## IrTi4Hf in C2/m
r²SCAN results
volume: 17.1 Å³ per atom

## AgPt4Ca5 in P4/mmm
r²SCAN results
volume: 21.6 Å³ per atom

## Co4LaGe4 in I4/m
r²SCAN results
volume: 15.6 Å³ per atom

## Y2AgS in Cmcm
r²SCAN results
volume: 23.1 Å³ per atom

## CoBe2F6 in C2/c
r2SCAN+U results
volume: 11.2 Å³ per atom

## Rh4Sc3As4 in Immm
r²SCAN results
volume: 16.4 Å³ per atom

## ZnPtRhNi in I-4m2
r²SCAN results
volume: 13.3 Å³ per atom

## Ag7SeF5 in Cmcm
r²SCAN results
volume: 15.3 Å³ per atom

## IrRhFe in I4mm
r²SCAN results
volume: 13.4 Å³ per atom

## BaAuGeTe3 in P21/m
r2SCAN+rVV10 results
volume: 31.1 Å³ per atom

## IrRuSrB2 in I-4m2
r²SCAN results
volume: 16.7 Å³ per atom

## Pb3O2I2 in Pnma
r2SCAN+rVV10 results
volume: 28.4 Å³ per atom
measured: volume = 28.44 Å³/atom (diffraction)

## Cd2Cs3Br2Cl5 in I4/mmm
r2SCAN+rVV10 results
volume: 31.9 Å³ per atom

## InAcIO6 in P312
r²SCAN results
volume: 15.6 Å³ per atom

## PaScK2Se4 in P2/m
r2SCAN+rVV10 results
volume: 27.4 Å³ per atom

## InBaSb in Pnma
r2SCAN+rVV10 results
volume: 36.1 Å³ per atom

## Rh3PbRb2F12 in R-3m
r²SCAN results
volume: 16.2 Å³ per atom

## GaRh3Pu2 in R-3m
r²SCAN results
volume: 17.8 Å³ per atom

## Os6La4O19 in I23
r²SCAN results
volume: 12.8 Å³ per atom
measured: volume = 12.78 Å³/atom (diffraction)

## GaScMgS4 in Pnma
r²SCAN results
volume: 20.8 Å³ per atom

## Ag
r²SCAN results
volume: 17.3 Å³ per atom
measured: volume = 16.87 Å³/atom (diffraction)

## AgAsOSe in P2_1
r²SCAN results
volume: 21.1 Å³ per atom

## Pt2Rh5 in I4/mmm
r²SCAN results
volume: 14.2 Å³ per atom

## Pu3Fr2S6 in C2/m
r2SCAN+rVV10 results
volume: 32.8 Å³ per atom

## AlLiRb2P2 in Ibam
r2SCAN+rVV10 results
volume: 24.4 Å³ per atom

## MnCe2Rb2Se6 in C2/m
r2SCAN+rVV10 results
volume: 32.0 Å³ per atom

## C6H14N4O6Zn in P-1
r2SCAN+rVV10 results
volume: 8.8 Å³ per atom
measured: volume = 9.57 Å³/atom (297 K, diffraction)

## MnF4 in I41md
r2SCAN+U results
volume: 11.4 Å³ per atom

## ScMgCsS3 in Cmcm
r2SCAN+rVV10 results
volume: 25.8 Å³ per atom

## PdRhTi2 in I4/mmm
r²SCAN results
volume: 15.1 Å³ per atom

## C10H8Au2Br6N2 in C2/c
r2SCAN+rVV10 results
volume: 15.6 Å³ per atom

## Zn3Au4La2Ge in P-4m2
r²SCAN results
volume: 20.7 Å³ per atom